Sc3SiN in P4/mbm by BEEF-vdW (remark: doubtful: it includes the strain energy of another functional's geometry) -> heat of formation -1.1 eV/atom
V2RhPd2 in I4/mmm by PBEsol -> heat of formation -0.3 eV/atom
Ba2Zn in I4/mmm by LDA (remark: doubtful: it includes the strain energy of another functional's geometry) -> heat of formation 0.1 eV/atom
TaNb2Si2 in P4/mbm by WC (remark: doubtful: it includes the strain energy of another functional's geometry) -> heat of formation -0.7 eV/atom
RuPtNi2Al4 in P4mm by r²SCAN -> heat of formation -0.8 eV/atom
Cs2Ga2AsPO in Cm by WC -> heat of formation -1.0 eV/atom
Sr2SnSb2 in Cmc21 by PET-OMat-S (machine-learned potential) -> heat of formation -0.7 eV/atom
B2 ScIr in Pm-3m by LDA (remark: doubtful: it includes the strain energy of another functional's geometry) -> heat of formation -1.0 eV/atom; vs measured: formation enthalpy = -180 kJ/mol (give or take 0.031, by direct synthesis calorimetry)